DFT results

| compound | space group | experiment | functional | remark | result |
|---|---|---|---|---|---|
| tungsten molybdenum nitride WMoN₂ | P3m1, No. 156 | - | GGA-PBEsol | - | c33 681.0 GPa; c44 50.47 GPa |
| cadmium magnesium fluoride Cd₂MgF₆ | P-3m1, No. 164 | - | LDA | - | c33 169.2 GPa; c44 57.97 GPa; Poisson's ratio (Hill) 0.376; aggregate compressional wave velocity VP 5.443 km/s; polycrystalline transverse sound velocity 2.428 km/s; Debye temperature ΘD from the average sound velocity 360.1 K |
| WZ aluminum arsenide | - | AlAs (F-43m): longitudinal speed of sound = 5.7 km/s (approximate, derived from GaAs/AlAs superlattice line frequencies with elastic model, along growth axis, Raman folded acoustic phonons); AlAs (sphalerite, F-43m): microindentation hardness = 5 GPa (50 g load); AlAs (zincblende, F-43m): Poisson's ratio = 0.26 | LDA | - | c33 154.2 GPa; c44 32.26 GPa; Poisson's ratio (Hill) 0.276; empirically estimated Vickers hardness 6.008 GPa; aggregate compressional wave velocity VP 5.820 km/s; polycrystalline transverse sound velocity 3.238 km/s |
| TlBiS₂ (thallium bismuth sulfide) | P6₃/mmc, No. 194 | - | GGA-PBEsol | - | c33 69.20 GPa; c44 25.00 GPa; Poisson's ratio (Hill) 0.300; aggregate compressional wave velocity VP 3.167 km/s; polycrystalline transverse sound velocity 1.692 km/s; Debye temperature ΘD from the average sound velocity 189.7 K |
| wurtzite cadmium selenide | - | C33 = 84.3 GPa, C44 = 13.17 GPa (hexagonal, single crystal, constant electric field), Poisson's ratio = 0.37, longitudinal speed of sound = 3.63 km/s, transverse speed of sound = 1.54 km/s (single crystal, 300 K, piezoelectrically active shear mode), Debye temperature = 181 K | LDA | - | c33 89.02 GPa; c44 13.12 GPa; Poisson's ratio (Hill) 0.381; aggregate compressional wave velocity VP 3.696 km/s; polycrystalline transverse sound velocity 1.621 km/s; Debye temperature ΘD from the average sound velocity 179.9 K |
| LaGe₂TaO₈ | I-4m2, No. 119 | - | GGA-PBE | - | c33 387.2 GPa; c44 51.61 GPa; Poisson's ratio (Hill) 0.331; aggregate compressional wave velocity VP 6.275 km/s; polycrystalline transverse sound velocity 3.154 km/s; Debye temperature ΘD from the average sound velocity 447.8 K |
| yttrium palladium germanide YPd₃Ge | P4mm, No. 99 | - | GGA-PBEsol | - | c33 208.4 GPa; c44 43.69 GPa |
| wurtzite MgO | P63mc | MgO (Fm-3m): Debye temperature = 942 K (from elastic constants, from Voigt-Reuss-Hill speeds of measured elastic constants); MgO (periclase, Fm-3m): longitudinal speed of sound = 9.7 km/s (298 K, VRH aggregate from single-crystal moduli); MgO (rock salt, Fm-3m): Poisson's ratio = 0.18 (293 K), transverse speed of sound = 6.049 km/s (300 K, Hill average of single-crystal elastic constants, ultrasonic pulse) | GGA-PBE | - | c33 127.2 GPa; c44 57.98 GPa; Poisson's ratio (Hill) 0.317; aggregate compressional wave velocity VP 7.971 km/s; polycrystalline transverse sound velocity 4.130 km/s; Debye temperature ΘD from the average sound velocity 598.2 K |
| magnesium zinc sulfide MgZn₂S₃ | P3m1, No. 156 | - | GGA-PBEsol | - | c33 127.3 GPa; c44 21.02 GPa; Poisson's ratio (Hill) 0.332; aggregate compressional wave velocity VP 5.569 km/s; polycrystalline transverse sound velocity 2.791 km/s; Debye temperature ΘD from the average sound velocity 341.7 K |
| potassium copper fluoride KCuF₂ | P4/mmm, No. 123 | - | optB88-vdW | - | c33 100.5 GPa; c44 13.99 GPa; Poisson's ratio (Hill) 0.375 |
| S (sulfur) | P3₁21, No. 152 | S (amorphous, glassy): Poisson's ratio = 0.379 (273 K); S (α, orthorhombic, Fddd): Debye temperature = 527 K (298 K) | r²SCAN | doubtful: it relaxed to a cell whose proportions differ from the given one's by over 8% | c33 118.7 GPa; c44 4.20 GPa; Poisson's ratio (Hill) 0.269; aggregate compressional wave velocity VP 3.221 km/s; polycrystalline transverse sound velocity 1.811 km/s; Debye temperature ΘD from the average sound velocity 198.7 K |
| indium aluminum antimonide InAl₂Sb₃ | P3m1, No. 156 | - | r²SCAN | - | c33 101.8 GPa; c44 25.31 GPa; Poisson's ratio (Hill) 0.266; empirically estimated Vickers hardness 4.326 GPa; aggregate compressional wave velocity VP 4.362 km/s; polycrystalline transverse sound velocity 2.465 km/s |
| Bi₂O₂S (bismuth oxysulfide) | I4/mmm, No. 139 | - | GGA-PBEsol | - | c33 148.9 GPa; c44 4.01 GPa; Poisson's ratio (Hill) 0.389 |
| In₂Te₅ (diindium pentatelluride) | I4/m, No. 87 | - | RPBE | - | c33 33.04 GPa; c44 0.46 GPa; Poisson's ratio (Hill) 0.275; aggregate compressional wave velocity VP 1.555 km/s; polycrystalline transverse sound velocity 0.867 km/s; Debye temperature ΘD from the average sound velocity 82.99 K |
| ScLuBiAlO₆ | R3, No. 146 | - | GGA-PBE | - | c33 190.5 GPa; c44 65.39 GPa; Poisson's ratio (Hill) 0.302; aggregate compressional wave velocity VP 5.684 km/s; polycrystalline transverse sound velocity 3.029 km/s; Debye temperature ΘD from the average sound velocity 434.3 K |
| Cs₂ClBr | R-3m, No. 166 | - | GGA-PBE | - | c33 16.17 GPa; c44 8.40 GPa; Poisson's ratio (Hill) 0.273; aggregate compressional wave velocity VP 2.391 km/s; polycrystalline transverse sound velocity 1.336 km/s; Debye temperature ΘD from the average sound velocity 121.7 K |